Computed values

1. AlBeN2Na (P2/m, No. 10): DFT (r2SCAN) net spin moment 0.00 μB/atom
2. BC2Ca3 (P42/mnm, No. 136): DFT (PBEsol) net spin moment 0.00 μB/atom
3. NbRh (P4/mmm, No. 123): DFT (r2SCAN) calculated electronic band gap 0.00 eV [measured: band gap 0 eV (L1_0, a metal, no gap)]
4. LaLuO2Te (P4/nmm), temperature: 300: Boltzmann equation in PET-MAD, on a structure that the potential relaxed and DFT didn't coherence (tunnelling) conductivity normalised to total κL at room temperature (BTE, MLIP force constants) 2 %, proportion of heat-carrying phonon scattering due to 4-phonon interactions at room temperature (Peierls-Boltzmann equation, machine-learning force field) 10 %, Λ50 at room temperature (phonon BTE, MLIP) 16.5 nm
5. rock-salt MnO (Fm-3m): DFT (r2SCAN) electron effective mass m* 0.33 m_e
6. BrCuO2Sr2 (R-3m, No. 166): optB86b-vdW formation energy per atom -2.21 eV per atom
7. Cu2Na2S4Zr (C2/m, No. 12): r2SCAN+rVV10 net spin moment 0.00 μB/atom
8. ZrSb (P213): PBEsol, fully quasi-harmonic average linear CTE at room temperature from full quasi-harmonic PBEsol calculations 9.2 ppm/°C
9. BiNiZr (F-43m, No. 216): DFT (r2SCAN) r2SCAN resistivity of a square wire of width 8 nm at room temperature 61.5 μΩ·cm
10. O6PScSi (P1, No. 1): DFT (r2SCAN) ε(0) 5.3
11. P2Sn2Sr (R-3m, No. 166): DFT (r2SCAN) volumetric mass density 4.90 g/cm3, DOS at EF 0.02 per eV per atom
12. BaF4Mg (Cmc21, No. 36): DFT (r2SCAN) high-frequency dielectric constant 2.23, wavenumber of the lowest optical phonon at the Γ point 56 cm^-1, highest phonon frequency at Γ with the non-analytical term correction 569 cm^-1
13. NiP4Si3 (I-42m, No. 121): DFT (r2SCAN) volume 17.3 Å³/atom [measured: volume 17.22 Å³/atom (diffraction)]
14. Sr2ScSbO6 (P21/c): r2SCAN, of the electrons alone, at long wavelengths refractive index (RI) 1.975, double refraction 0.008
15. As2Cd2CsH (I4mm, No. 107): DFT (r2SCAN) formation energy per atom -0.34 eV per atom
16. Cu3NiSi4Y4 (Pm, No. 6): DFT (r2SCAN) photon-energy span of the hyperbolic band 0.00 eV, chroma 3, lightness index L* 75, CIE a* 2, b* value 3, minimum plasma frequency over polarization directions 1.76 eV
17. C2N7Na5 (P-1, No. 2): r2SCAN+rVV10 formation energy per atom -0.43 eV per atom
18. AlGe2Yb2 (P4/mbm, No. 127): DFT (r2SCAN) formation energy per atom -0.71 eV per atom
19. Ga4MgN4 (R-3m, No. 166): hybrid DFT (HSE06) net spin moment 0.00 μB/atom
20. rorisite (CaClF): hybrid DFT (HSE06) calculated electronic band gap 7.29 eV
21. HIrLu (P4/mmm, No. 123): r2SCAN+rVV10 volume 13.2 Å³/atom
22. B2K3O6Sm (Pnma, No. 62): DFT (r2SCAN) formation energy per atom -2.68 eV per atom
23. sulvanite-type Cu3Se4Ta, temperature: 300, bands: hse06, doping: 19: Boltzmann transport with scattering in proportion to the density of states (r2SCAN's bands fitted to HSE06's, with spin-orbit coupling) S (ne = 10¹⁹ cm⁻³, T = 300 K, τ⁻¹ ∝ DOS) -385 uV/K, S (p = 10¹⁹ cm⁻³, T = 300 K, 1/τ ∝ DOS) 266 uV/K
24. InPtSn (F-43m, No. 216): DFT (r2SCAN) volume 22.1 Å³/atom